Simulation summary

compound & space group & system & theory & remark & result & observed \\
\hline
antimony telluride (Sb$_{2}$Te$_{3}$) & Pnma & - & r²SCAN+D3(BJ) & - & calculated E$_{g}$^dir 0.719 eV & - \\
stishovite (SiO2) & P42/mnm & - & CHGNet 0.3.0 (machine-learned potential) & - & shear modulus (VRH average) 150.3 GPa; VRH Young's modulus 363.4 GPa; elastic stiffness constant C$_{11}$ 301.6 GPa; elastic stiffness constant C$_{12}$ 145.2 GPa; elastic stiffness constant C$_{13}$ 131.8 GPa; elastic stiffness constant C$_{33}$ 484.3 GPa & shear modulus = 220 GPa (stishovite (rutile structure), 298 K, isotropic average), Young's modulus = 536.2 GPa (single crystal, Hill average of measured single-crystal constants), C11 = 455 GPa (single crystal, Brillouin scattering), C12 = 211 GPa (stishovite (rutile structure), 298 K), C13 = 203 GPa (stishovite (rutile structure), 298 K), C33 = 776 GPa (stishovite (rutile structure), 298 K) \\
Ta$_{2}$V$_{3}$CN$_{4}$ & P3m1 & biaxial ε$_{∥}$ = -1.2%, (10$\bar{1}$0) plane & PET-OMat-S (machine-learned potential) & - & E$_{strained}$ − E$_{unstrained}$ 6.677 meV per atom; ⟨σ$_{∥}$⟩ (tension positive) -9.503 GPa & - \\
MnFeCoNi$_{5}$ & Pmm2 & biaxial ε$_{∥}$ = +1%, (001) plane & DFT (PBE) & - & electronic density of states near the Fermi level (within about 0.2 eV) 0.742 states/eV per atom; spin polarization near the Fermi level -20.81 %; largest on-site spin moment 3.088 μB & - \\
SrPbTi$_{2}$O$_{6}$ & Pmm2 & - & DFT (PBE) & - & lattice parameter a 3.821 Å; cell length b 7.679 Å; lattice parameter c 4.721 Å; crystallographic density D$_{x}$ 5.832 g/cm3; avg. NN distance r$_{NN}$ 1.997 Å & - \\
Be2Ta3 & P4/mbm & - & DFT (PBEsol) & - & calculated E$_{g}$ 0.0 eV & band gap = 0 eV (tetragonal, a metal, no gap) \\
Mg2HfZrO6 & P4/mmm & - & DFT (PBEsol) & - & cell volume per atom 13 Å3/atom & - \\
β-tin selenide & Cmcm & +1.6% [001] uniaxial strain & rev-vdW-DF2 & - & maximum first-shell bond length around tin 3.036 Å; mean strain normal to the load axis -0.465 % & - \\
titanium orthosilicate (TiSiO$_{4}$) & P$\bar{6}$m2 & +1% [1$\bar{1}$00] uniaxial strain & rigid-ion Morse (force field) & without LO-TO splitting & highest phonon wavenumber at q = 0 (without LO–TO splitting) 1061 cm-1 & - \\
ScInN2 & R-3m & at 4 GPa & hybrid DFT (HSE06) & - & calculated E$_{g}$^dir 3.977 eV & - \\
CdI2-type tin diselenide & - & - & PET-OMAD-S+D3(BJ) (machine-learned potential) & without LO-TO splitting & highest phonon wavenumber at q = 0 (without LO–TO splitting) 232 cm-1 & - \\
MgCdZnS3 & P3m1 & -1.2% biaxial strain in the (0001) plane & HSE06@PBE & - & calculated E$_{g}$^dir 2.565 eV & - \\